Computed values

* Mg2Hg2S3Se (R3m): HSE06 calculated Eg (direct) 1.387 eV, direction-averaged hole mass mh (harmonic mean) 0.361 m_0, median energy of optical excitations 6.354 eV
* CdZrSi2O7 (C2): evGW@r2SCAN calculated band-gap energy 6.74 eV
* CaTcF6 (R-3), -3% biaxial strain in the (0001) plane, other dimensions held: PBEsol (remark: doubtful: the average over energy may be far from the value at the Fermi level itself, and can even change the other way) average DOS within approximately ±0.2 eV of the Fermi level 1.945 states/eV per atom
* CoZr4N5 (I4/m): LDA (VWN) (remark: not the ground state) average DOS within approximately ±0.2 eV of the Fermi level 0.331 states/eV per atom, spin polarization around the Fermi energy -25.12 %, max. atomic spin moment ms 2.047 μ_B
* GeH3Cl (Cmc21), +2% biaxial strain in the (001) plane: HSE06+D3 calculated band-gap energy 6.15 eV
* Pb2ZrTiO6 (Pmm2), -1.5% isotropic strain within the (001) plane: PBEsol (remark: without LO-TO splitting) maximum zone-center phonon frequency (no LO-TO splitting) 734 cm-1
* COSe (R3m): LDA V/N 19.9 A^3/atom
* ordered GaTe0.5Se0.5 (P-3m1), at p = 8 GPa: r2SCAN+D3(BJ) calculated Eg (direct) 0.978 eV [experiment: GaTe0.5Se0.5 (alloy, monoclinic, C2/m): band gap = 1.8 eV (nanostructure, photoluminescence)]
* WNi8 (I4/mmm), under uniaxial strain of -1.2% in the [100] direction: N12 V/N 10.8 A^3/atom
* Sc4ZrFe5 (P4/mmm), at p = 4 GPa: r2SCAN (remark: doubtful: the run may have ended in a false, metastable or unconverged electronic or spin state) average DOS within approximately ±0.2 eV of the Fermi level 0.755 states/eV per atom, spin polarization around the Fermi energy -45.08 %, max. atomic spin moment ms 2.373 μ_B
* PdZrF6 (R-3), at p = 3 GPa: r2SCAN V/N 13.5 A^3/atom
* MoO3 (Cmcm), +1% uniaxial strain along [010], other dimensions held: r2SCAN+rVV10 calculated band-gap energy 0.33 eV [experiment: unstrained MoO3 (orthorhombic alpha-MoO3, Pnma): band gap = 3.2 eV]